Computed values

* La3Au3Bi4 (I-43d, no. 220): DFT-HSE06 calculated minimum vertical gap between the valence and conduction bands 0.77 eV, calculated E_gap with SO coupling 0.46 eV
* CrSCl (Pmmn, no. 59): DFT-HSE06 calculated minimum vertical gap between the valence and conduction bands 1.88 eV
* Y7ScO12 (C2/c, no. 15): DFT-HSE06 calculated minimum vertical gap between the valence and conduction bands 5.54 eV
* Pb3Ga4O12 (P-1, no. 2): DFT-HSE06 calculated minimum vertical gap between the valence and conduction bands 1.57 eV
* Rb2ZnH4 (Pnma, no. 62): DFT-HSE06 calculated minimum vertical gap between the valence and conduction bands 5.23 eV
* Ga2GeSe (I-42d, no. 122): DFT-PBEsol calculated minimum vertical gap between the valence and conduction bands 0.33 eV
* BaY2NiO5 (Immm): r2SCAN+U calculated minimum vertical gap between the valence and conduction bands 2.96 eV; vs experiment: band gap = 2.3 eV (photoemission and inverse photoemission)
* Ga2GeTe (I-42d, no. 122): DFT-HSE06 calculated minimum vertical gap between the valence and conduction bands 1.13 eV